Simulation summary

PBE+D4 gives a neutral Mg interstitial in BaMg4Si3 (space group P4/mmm) (32-atom cell, from the pure elements) (remark: doubtful: it includes the strain energy of another functional's geometry) a formation enthalpy of 1.79 eV.
PET-OMAD-S+D3(BJ) (machine-learned potential) predicts that monoclinic Sn₂ZrHfS₈ (space group Pm, #6) has a bulk modulus of 45 GPa.
HSE06 gives a two-dimensional crystal of SnGeCr₂Te₆ a net magnetic moment μ of 0.60 μB per atom.
PBE predicts that a two-dimensional crystal of PtZr₂Se₂S₄ has an E_vac − E_CBM of 4.94 eV.
PBE predicts that rhombohedral CoFe₄ (space group R3̄m, #166) (remark: doubtful) has a density of states N(E) averaged over approximately E_F ± 0.2 eV of 1.626 states/eV per atom.
PBE gives CrB-type YSi (space group Cmcm) a formation energy per atom of -0.86 eV per atom. In the lab, it shows a formation enthalpy of -135 kJ/mol, or -0.698 eV/atom (298 K).
HSEsol gives a sheet of ZrNCl (space group R-3m) (3 layers) a calculated E_g^dir of 3.203 eV. Experiment gives bulk ZrNCl (R-3m) a smallest direct gap of 3.4 eV (at an unstated temperature, by optical absorption).
PBEsol predicts that Pb_Sn in orthorhombic SnHfO₄ (space group Pmn2₁, #31) (1-in-4 replacement) (remark: doubtful: it includes the strain energy of another functional's geometry) has an energy of substitution of 2.65 eV.
PW91 gives trigonal Nb₂CN (space group P3m1, #156) (remark: doubtful: it includes the strain energy of another functional's geometry) a formation energy per atom of -0.41 eV per atom.
rev-vdW-DF2 predicts that a neutral S-on-Te antisite (site 1 of 3) in WMoSTe3 (space group P3m1) (under +2.4% of biaxial strain in the (0001) plane (on the ordered crystal's own axes), 24-atom cell) has a calculated energy of the lowest unoccupied state relative to the highest occupied state of 0.000 eV.
PBEsol predicts that a (001) film of MgPt2Al (about 10 Å thick (on the ordered crystal's own axes)) has a work function φ of 4.02 eV.
r2SCAN+D3(BJ) gives the tetragonal Li₂ClF (1 1 0) surface (space group P4/mmm, #123) (7.1 Å thick film) a valence band maximum below the vacuum level of 7.75 eV.
PBEsol gives neutral Oᵢ in tetragonal ZrO₂ (space group P4₂/nmc, #137) (in the oxygen-rich limit, using a cell of 24 atoms) a formation enthalpy of 1.54 eV.
PBEsol predicts that tetragonal AlKF₄ (space group I4̄m2, #119) has a formation energy per atom of -3.25 eV per atom.
SCAN predicts that a neutral In interstitial in In3P2Sb (space group P2) (24-atom cell, from the pure elements) (remark: doubtful: it includes the strain energy of another functional's geometry) has a formation enthalpy of 2.50 eV.
HSE06@PBE predicts that a two-dimensional crystal of epsilon-InSe (3 layers thick) has a valence band maximum below the vacuum level of 5.81 eV.
LDA gives monoclinic NiPt₃Si₄ (space group Cm, #8) a density of states N(E) averaged over approximately E_F ± 0.4 eV of 0.252 states/eV per atom.
PBE predicts that the (001) surface of AgFeAs (space group P4/nmm) (6.0 Å film) (remark: doubtful) has a work function φ of 3.55 eV.
r2SCAN+rVV10 predicts that rhombohedral FeLa₂ScO₆ (space group R3̄, #148) (remark: not the ground state) has a net magnetic moment μ of 0.50 μB per atom.
PBE predicts that neutral V_P in orthorhombic Nb₂AsP (space group Imm2, #44) (36 atoms per supercell) has a density of states N(E) averaged over approximately E_F ± 0.4 eV of 0.405 states/eV per atom.
PBE gives the (010) surface of Nb3CN2 (space group Immm) (6.6 Å film) a work function φ of 3.29 eV.
PBE gives Hf3TiO8 (space group I-42m) a highest Gamma-point phonon wavenumber of the calculated cell of 727.1 cm^-1.
PBEsol gives the rhombohedral In₂PSb (112̄0) surface (space group R3m, #160) (4.4 Å thick film) a valence band maximum below the vacuum level of 5.00 eV.
r2SCAN+D3(BJ) predicts that a two-dimensional crystal of rhombohedral WSeTe (space group R3m, #160) (layer count 1) (remark: doubtful) has an E_vac − E_CBM of 3.25 eV.
PBE+D3(BJ) gives Ce_Si (site 2 of 2) in tetragonal GeSi₅N₈ (space group I4̄, #82) (1-in-10 replacement) (remark: doubtful: it includes the strain energy of another functional's geometry) an energy of substitution of 0.42 eV.
PBEsol gives the cubic ZnLiN (1 1 0) surface (space group F4̄3m, #216) (10.3 Å thick film) an E_vac − E_CBM of 3.11 eV.
PBEsol gives a two-dimensional crystal of Zr₄N₄Cl₃I (remark: doubtful) an E_vac − E_CBM of 4.78 eV.
PBE predicts that the (110) surface of Mo (space group Im-3m) (11.2 Å film) has an E_surf of 2.86 J m-2. In experiments on Mo (Im-3m), the mean surface energy is 1.96 J/m² (solid-vapor, at the melting point).
vdW-DF-C09 gives the (100) surface of Ag2NiSn (space group Pmn21) (4.6 Å film) (remark: doubtful) a density of states N(E) averaged over approximately E_F ± 0.2 eV of 0.629 states/eV per atom.
rev-vdW-DF2 gives a sheet of α-GeSe (space group Pnma) (4 layers) a calculated E_g^dir of 0.894 eV. When GeSe (Pnma) is measured, the smallest direct gap is 1.52 eV (nanostructure, 4 layers, diffuse reflectance).
LDA gives the orthorhombic NbTaAsP (0 1 0) surface (space group Imm2, #44) (6.8 Å thick film) a work function φ of 4.94 eV.
vdW-DF-cx gives a two-dimensional crystal of rhombohedral InTe (space group R3m, #160) (2 layers thick) an energy of cleavage of 0.29 J m-2.